When the (100) facet of PtRu2GaAl2 [Cmmm, No. 65] (film thickness 6.4 Å) is calculated with DFT-LDA, the density of states at the Fermi energy is 0.681 states/eV per atom.
When bulk Zr2Si (tetragonal, I4/mcm) is measured, the band gap is 0 eV (metallic, no gap). When the (101) facet of Zr2Si [I4/mcm, No. 140] (film thickness 10.3 Å) is calculated with AM05, the theoretical VBM–CBM gap is 0.00 eV.
When a neutral carbon-on-nitrogen antisite defect (C_N) in Ti2CN [R-3m, No. 166] (28-atom host supercell) is calculated with DFT-LDA, the DOS within ~0.4 eV of EF is 0.307 states/eV per atom.
We ran DFT (PBE) on a neutral N interstitial in θ-Al2Cu [I4/mcm] (24-atom cell, Cu-rich) and found that its E_form is -1.01 eV.
When the (100) facet of CdZn2S3 [I-4m2, No. 119] (film thickness 3.9 Å) is calculated with DFT (PBE), the surface energy γ is 0.30 J/m^2.
We ran DFT-LDA on a (001) film of Cu2S (about 8 Å thick, with Au for the outermost Cu) and found that its electron affinity χ is 4.23 eV.
When a sheet of In6Se3Te2S is calculated with HSE06@PBE (remark: doubtful), the electron affinity χ is 3.79 eV.
When a neutral tungsten-on-titanium antisite defect (W_Ti) (next to 4 Mo, 6 Si and 2 Ti) in Ti2WMoSi4 [Pmm2, No. 25] (32-atom host supercell) is calculated with DFT (PBE), the DOS within ~0.4 eV of EF is 0.447 states/eV per atom.
We ran rev-vdW-DF2 on a sheet of AgPb4O4Cl [P4/n] (2 layers) and found that its VBM depth below vacuum is 5.75 eV.
When a two-dimensional crystal of BiSbSeTe2 [P2_1/m, No. 11] (N = 3 layers) is calculated with r2SCAN+rVV10, the electron affinity χ is 4.48 eV.
When TaAs2 [C2/m, No. 12] is calculated with DFT (PBEsol), the formation energy is -0.52 eV atom⁻¹.
When the (110) facet of TiTaO4 [I4_1md, No. 109] (film thickness 4.8 Å) is calculated with PET-OMat-S (machine-learned potential), the surface energy γ is 0.97 J/m^2.
When the (010) facet of SrGa2In2 [Imm2, No. 44] (film thickness 9.8 Å) is calculated with PBE+D4, the DOS within ~0.2 eV of EF is 0.424 states/eV per atom.
When the (11-20) facet of hexagonal InN (film thickness 7.1 Å) is calculated with MACE-MPA-0+D3(BJ) (machine-learned potential), the surface energy γ is 1.60 J/m^2.
We ran hybrid DFT (HSE06) on a two-dimensional crystal of BiSbSe3 and found that its theoretical widest band gap in the vicinity of the Fermi level is 1.106 eV and its theoretical HOMO-LUMO gap is 1.106 eV.
When BaSrSnTiO6 [F-43m, No. 216] is calculated with DFT (PBE), the density ρ is 6.059 g/cc, the mean nearest-neighbour (NN) spacing is 2.167 angstrom, the a is 8.115 angstrom, the mean nearest-neighbour (NN) distance of barium for a coordination number of 12 is 2.870 angstrom and the mean nearest-neighbour (NN) distance of strontium for a coordination number of 12 is 2.870 angstrom.
When the (010) facet of Ag2PdO2 [Immm, No. 71] (film thickness 9.1 Å) is calculated with DFT (PBE), the theoretical VBM–CBM gap is 0.00 eV.
We ran PET-MAD-S 1.6 (machine-learned potential) on a neutral tellurium-site vacancy (V_Te) in a sheet of SiTe2 (supercell of 36 atoms, under tellurium-rich conditions) and found that its E_form is 0.14 eV.
In experiments on bulk AgGaS2 (I-42d), the band gap is 2.64 eV (optical absorption edge). We ran PBE0@PBE on the (110) surface of chalcopyrite AgGaS2 [I-42d] (8.2 Å film) and found that its theoretical VBM–CBM gap is 3.48 eV.
When HfZr3Nb2N6 [P-6m2, No. 187] is calculated with DFT (PBEsol), the bulk modulus B is 289 GPa.
When Pb substituting for Sb in Cu2Sb [P4/nmm] (12.5% Pb) is calculated with DFT-LDA, the DOS within ~0.4 eV of EF is 0.300 states/eV per atom.
When Ga substituting for In in chalcopyrite CuInSe2 [I-42d] (1 in 8) is calculated with DFT (PBEsol), the a is 5.749 angstrom, the c-axis length is 11.54 angstrom, the ⟨d⟩ from the doped site to its 4 NNs is 2.464 angstrom and the per-atom volume change ΔV/V0 is -1.411 %.
We ran r2SCAN+D3(BJ) on a neutral tellurium-site vacancy (V_Te) (site 8 of 8) in NbW3Te8 [Pm, No. 6] (24-atom cell, chemical potentials of the pure elements) and found that its E_form is 2.08 eV.
When the (11-20) facet of CdHgSTe [P3m1, No. 156] (film thickness 6.5 Å) is calculated with DFT (PBEsol), the electron affinity χ is 4.00 eV.
Measurements on GeS (orthorhombic (GeS-type, Pnma)) find an ionisation energy of 5.7 eV (photoemission). When a sheet of orthorhombic GeS [Pnma] (2 layers) is calculated with rev-vdW-DF2, the VBM depth below vacuum is 5.12 eV.
When a slab model of the (101) surface of NiFe (t_film ≈ 10 Å, surface ∥ parent {111}_cubic, outermost Fe → Ru) is calculated with DFT (r2SCAN), the net spin moment is 1.38 μB per atom.
In experiments on H2NiO2 (P-3m1), a = 3.131 Å (C6) and the density is 3.94 g/cm³ (X-ray). We ran r2SCAN+rVV10 on H2NiO2 [P-3m1, No. 164] and found that its a is 3.113 angstrom, its c-axis length is 4.429 angstrom, its density ρ is 4.140 g/cc, its mean nearest-neighbour (NN) spacing is 1.187 angstrom and its mean spacing of neighbouring layers is 4.429 angstrom.
When Si4GeC3 [P-43m] is calculated with DFT (PBE), the a is 4.686 angstrom.
We ran DFT-LDA on the (001) surface of MnP-type NiSi [Pnma] (11.3 Å film) and found that its surface energy γ is 2.46 J/m^2.
When a neutral silver-site vacancy (V_Ag) in Li2AgSn [Fm-3m, No. 225] (32-atom cell, chemical potentials of the pure elements) is calculated with DFT (r2SCAN), the E_form is 0.56 eV.
When the (001) surface of PtSn4 [Ccce] (9.8 Å film) is calculated with PET-MAD-S 1.6 (machine-learned potential), the surface energy γ is 0.60 J/m^2.
When CsHgSbSe2S [Cmc2_1, No. 36] is calculated with PET-OMat-S (machine-learned potential) (remark: doubtful: the cell and its end members may not have kept one structure), the E_mix (ref. CsHgSbSe3 and CsHgSbS3, both Cmc21) is 8.715 meV/atom.